Formula, Space group, System, Method, Remark, Result, expt.
CaPt3SrZn, R3m, +1.5% strain applied along the [1-100] axis, MACE-MPA-0 (machine-learned potential), -, lowest optical phonon frequency at Γ (imaginary shown as negative) 71.26 cm^-1, -
CaCdCu4O6, Pmm2, "under biaxial strain of +3% in the (100) plane, other dimensions fixed", LDA, -, average DOS within approximately ±0.4 eV of the Fermi level 0.300 states/eV per atom, -
NTi, P-62m, -, r2SCAN, without LO-TO splitting, highest-frequency Γ mode without LO–TO splitting 713 cm^-1, -
ordered Ge0.25Si0.75, Cmcm, -, r2SCAN0, -, theoretical direct band gap 1.900 eV, -
Al5HfNi, P4/mmm, -, PBEsol, -, volume per atom 15.8 Å3/atom, -
B4Mo3, Immm, -, PBEsol, without LO-TO splitting, highest-frequency Γ mode without LO–TO splitting 785 cm^-1, -
Ca3S2Se, Immm, -, PBEsol, -, compression modulus 58 GPa, -
scheelite-type BaMoO4, -, -, r2SCAN, -, formation energy -2.76 eV per atom, "formation enthalpy = -1550 kJ/mol (scheelite, tetragonal, powder, 298.15 K, solution calorimetry)"
Al2As2InP, Imm2, -, HSE06, -, theoretical bandgap energy 2.21 eV, -
O3Te, P6_322, -, r2SCAN, -, energy relative to the R-3c phase 77.93 meV per atom, -
F6Ni2Sr, P-31m, -, AK13, -, theoretical bandgap energy 3.11 eV, -
Ga2Te2Se, I41md, -, PBEsol, -, average electron effective mass 0.38 m_e, -
BrCl3CsNbO, P1, -, PBEsol, -, static dielectric constant κ 6.2, -
Ca2RhAgN, P4/mmm, -, PBEsol, -, lowest optical phonon frequency at Γ (imaginary shown as negative) 38.29 cm^-1; phonon-limited basal-plane resistivity at room temperature 25.57 μΩ cm; phonon-limited electrical resistivity ρc at room temperature 3.416 μΩ cm; electron-phonon coupling strength λ 0.173; electron mean free path at room temperature 17.93 nm, -
GePd3, I4/mcm, -, PBEsol, doubtful, intrinsic resistivity at 300 K 26.6 μΩ cm, -
Hf2N2Se, P6_3/mmc, -, HISS, -, theoretical direct band gap 3.293 eV, -